Calculated properties

Hf3ZrSn2 (P-4m2) (-1.5% biaxial strain in the (001) plane) was studied in vdW-DF-cx, where its volume equals 21.6 Å³/atom.
Within PBEsol, LaHgHfP3 (P21/m) is found to have a lowest optical phonon at the zone centre (negative if imaginary) of 46.14 cm⁻¹.
Within TASK, Sr2P2O7 (C2/m) is found to have a computed smallest direct gap of 8.214 eV.
Within r2SCAN, 15R-ZnS (R3m) (-0.8% biaxial strain in the (0001) plane) is found to have a strain normal to the (0001) plane of 0.481 %.
Within HSE06, RuPt2 (P-3m1) is found to have a density of states within about 0.2 eV of the Fermi level of 0.912 states/eV per atom and a mean Fermi velocity of 5.706 10⁵ m/s.
RuPt2AgAl2 (P-4m2) was studied in r2SCAN, where its volume equals 17.5 Å³/atom.
Within PBEsol, InTaO4 (P2_1/c) is found to have a formation energy of -2.38 eV/atom.
PbGe4SiN8 (R3m) was studied in PBEsol (remark: doubtful), where its mean electronic relative permittivity equals 7.582, its mean lattice thermal conductivity at 300 K equals 12.53 W/(m K), its lattice thermal conductivity across the c axis at 300 K equals 11.16 W/(m K), its lattice thermal conductivity along the c axis at 300 K equals 15.28 W/(m K), its mean lattice thermal conductivity at 300 K with a single isotope of each element equals 12.76 W/(m K) and its long-wavelength refractive index (mean over directions) equals 2.754.
orthorhombic-I HfO2 (Pbca) was studied in MS-PBEl, where its formation energy equals -3.48 eV/atom. Experimentally, HfO2 (monoclinic, P21/c) has a formation enthalpy of -1113 kJ/mol (298 K).
Ca3In6BiSb2 (C2/m) was studied in HSE06, where its computed band gap equals 0.00 eV.
zinc-blende CuO (-1.2% uniaxial strain along [110]) was studied in HSE06 (remark: without LO-TO splitting), where its highest zone-center phonon equals 267 cm-1. Experiment gives unstrained CuO (monoclinic tenorite, C2/c) a highest zone-centre phonon of 633.5 cm⁻¹ (powder, in situ Raman).
Y2ZrO3 (I4/mmm) (on the lattice of Y2ZrN3) was studied in r2SCAN, where its mean distance to the nearest neighbour equals 2.322 Å and its mean distance from the O site to its 6 nearest neighbours equals 2.396 Å.